Simulation summary

| crystal | symmetry | method | result | measured |
|---|---|---|---|---|
| SrIF | P4/nmm | DFT-HSE06 | computed band gap 5.53 eV | - |
| RbAuSe2 | P4/mbm | r2SCAN+rVV10 | net moment 0.00 μB per atom | - |
| TiNbN3 | R-3 | DFT-r2SCAN | electronic permittivity by r2SCAN 14.80 | - |
| ScCr2F7 | C2/m | r2SCAN+U | volume 13.9 Å³ per atom | - |
| Re2O(PO4)2F | C2 | DFT-r2SCAN | density 5.82 g/cm³; cohesive energy 5.47 eV/atom | - |
| PdTa2S6 | C2/m | rev-vdW-DF2 | volume 19.4 Å³ per atom | volume = 19.25 Å³/atom (diffraction) |
| K4MgSb2 | R-3m | DFT-PBE | density 2.17 g/cm³; energy above competing phases 73 meV/atom; cohesive energy 1.90 eV/atom | - |
| Pd2I5Br | Fdd2 | r2SCAN+rVV10 | volume 30.5 Å³ per atom | - |